First-principles data

With DFT (r2SCAN), we obtain for HfMoN2 (P-3m1) (+0.8% biaxial strain in the (11-20) plane) a unit-cell edge length a of 2.972 Å, a lattice parameter c of 5.798 Å, a ρ of 11.40 g/cm3, a mean nearest-neighbor separation of 2.237 Å, a shortest Hf–X distance (X in the first shell) of 2.249 Å and a longest Hf bond length in the first coordination shell of 2.252 Å.
Calculations on CdHgZnTe3 (Cm) with DFT-PBEsol (remark: doubtful: the gap is so narrow that the bands may be inverted) yield a hole conductivity effective mass (directional harmonic mean) of 0.062 m₀.
Calculations on InC (Fm-3m) (with the lattice vectors of InN) with SCAN yield an electronic density of states near the Fermi level (within about 0.2 eV) of 0.468 states/eV per atom and an average vF of 8.496 10⁵ m/s.
With RPBE+D3, we obtain for GeSi3O8 (Immm) (+1.5% biaxial strain in the (001) plane) a calculated lowest direct bandgap of 3.224 eV.
Calculations on wurtzite ZnS (P6_3mc) ((10-10) in-plane biaxial strain of -1%) with PET-OMat-S (machine-learned potential) yield an atomic volume of 20.0 Å³/atom. As measured, unstrained ZnS (P63mc) has a volume of 19.81 Å³/atom (diffraction).
With DFT (LDA), we obtain for B2NAs (P3m1) an elastic stiffness coefficient c44 of 132.2 GPa.
Calculations on Pt3NiSi4 (Pm) ((001) in-plane biaxial strain of +2%) with DFT-PBEsol yield a longest Ni bond length in the first coordination shell of 2.864 Å and a strain along the (001) plane normal of -1.935 %.
With DFT (LDA), we obtain for PbCdSe2 (P3m1) (remark: doubtful) a hole conductivity effective mass (directional harmonic mean) of 0.604 m₀.
Calculations on a sheet of HfZrSnSe6 (+4.5% biaxial strain in its plane) with DFT-PBEsol yield a mean nearest-neighbor separation of 2.672 Å, an out-of-plane distance between the outermost atoms of 3.210 Å, a shortest Se–X distance (X in the first shell) of 2.622 Å and a longest Se bond length in the first coordination shell of 2.860 Å.
Calculations on ScInN2 (P4/mmm) with DFT-PBE yield an electron effective mass m* of 0.09 m₀.
Calculations on La2PtSnO6 (R-3) with SevenNet-0 (machine-learned potential) yield an E_form of -2.17 eV atom⁻¹.
Calculations on Ga4I7 (R-3m) with DFT (r2SCAN) yield an electron effective mass m* of 0.42 m₀.
Calculations on wurtzite CdS (P6_3mc) with DFT (r2SCAN) yield an elastic stiffness coefficient c33 of 93.63 GPa, an elastic stiffness coefficient c44 of 14.63 GPa, a VRH Poisson's ratio of 0.374, a longitudinal sound velocity vl (polycrystalline) of 4.206 km/s, a transverse sound velocity vt of the polycrystalline aggregate of 1.889 km/s and a Debye temperature (elastic) of 215.5 K. As measured, it has a C33 of 91.83 GPa (wurtzite, single crystal, 300 K, adiabatic), a C44 of 15.04 GPa (wurtzite), a Poisson's ratio of 0.38, a longitudinal speed of sound of 4.25 km/s (single crystal, low temperature, resonant Brillouin scattering), a transverse speed of sound of 1.79 km/s and a Debye temperature of 219 K (wurtzite, 0 K).
With DFT-PBE, we obtain for Sn6SSe2Te3 (C2/m) (remark: doubtful: it includes the strain energy of another functional's geometry) an E_form of -0.33 eV atom⁻¹.
With DFT-PBE, we obtain for a sheet of Cr2IBr5 (remark: doubtful) an IP of 6.08 eV.
Calculations on MgAuSn (F-43m) (with the lattice vectors of MgCuSn) with DFT-PBEsol yield an electronic density of states near the Fermi level (within about 0.2 eV) of 0.307 states/eV per atom, an average vF of 10.91 10⁵ m/s, a shear modulus (VRH average) of 35.44 GPa, a Hill-averaged Young's modulus of 98.19 GPa, an elastic stiffness coefficient c11 of 183.1 GPa and an elastic stiffness coefficient c12 of 122.7 GPa.
Calculations on Na3As-type Li3P ((0001) plane strained biaxially by +3%, remaining dimensions unchanged) with DFT-PBEsol (remark: without LO-TO splitting) yield a maximum zone-center phonon frequency (no LO-TO splitting) of 484 cm-1.
Calculations on ZrTiCr2Fe2 (Amm2) ((010) in-plane biaxial strain of -3%) with DFT-PBE yield a longest Cr bond length in the first coordination shell of 2.569 Å and a strain along the (010) plane normal of 3.063 %.
With DFT-PBEsol, we obtain for ScYAl2N4 (Pm) an atomic volume of 13.1 Å³/atom.
With TPSS, we obtain for SbBN2 (P-6m2) an electronic density of states near the Fermi level (within about 0.2 eV) of 0.455 states/eV per atom and an average vF of 4.662 10⁵ m/s.
With PET-MAD-S 1.6 (machine-learned potential), we obtain for Cs2LiAlI6 (P4/mmm) a bulk modulus B of 14 GPa.
Calculations on CdCr2P2O10 (Fddd) with DFT (r2SCAN) yield a largest atomic spin magnetic moment of 2.380 μB.
With PBE+D3(BJ), we obtain for InGa3Se3S (P3m1) ((0001) in-plane biaxial strain of -2.4%) a strain along the (0001) plane normal of 1.527 %.
With PBEsol+D3, we obtain for Rb4KNaAu2O2 (P4/mmm) ((001) in-plane biaxial strain of -4.5%) an E_strain of 22.60 meV per atom and an average of the two in-plane principal stresses (tension taken as positive) of -3.090 GPa.
Calculations on SrMgSi (P4/nmm) with DFT-PBEsol yield a min. optical phonon freq. at Γ (imag. as negative) of 99.49 cm-1.
With DFT-PBEsol, we obtain for TiSiC2 (P3m1) an atomic volume of 11.5 Å³/atom.
With HSEsol, we obtain for Cu2PbZrTe4 (Pm) a calculated VBM–CBM gap of 0.27 eV.
Calculations on L12 Pd3Au (Pm-3m) ((110) in-plane biaxial strain of +2%) with DFT-PBEsol (remark: doubtful) yield an average vF of 2.557 10⁵ m/s.
With DFT (r2SCAN), we obtain for InGaAs2 (Cm) (ordered, space group Cm, 44% unlike pairs) a ρ of 5.423 g/cm3, a mean nearest-neighbor separation of 2.500 Å, a unit-cell edge length a of 21.67 Å, a b-axis length of 4.165 Å, a lattice parameter c of 7.217 Å and a ∠(a, c) of the conventional cell of 109.4 degrees.
Calculations on 2H-AlP (under an applied pressure of 1 GPa) with MACE-MPA-0 (machine-learned potential) yield an atomic volume of 20.6 Å³/atom.
Calculations on RhAl (P3m1) with DFT-PBEsol yield an electronic density of states near the Fermi level (within about 0.2 eV) of 0.705 states/eV per atom, an average vF of 4.577 10⁵ m/s, a ħω_p (directional average) of 5.964 eV, a basal-plane Drude plasma energy ħω_p of 6.807 eV, an ωp ∥ c of 3.748 eV and a direction-averaged ρλ of 7.698 10⁻¹⁶ Ω m².
Calculations on MgGeO3 (C2/c) with optB88-vdW yield an atomic volume of 12.3 Å³/atom. Experiment gives MgGeO3 (C2/c) a volume of 10.88 Å³/atom (293 K, diffraction).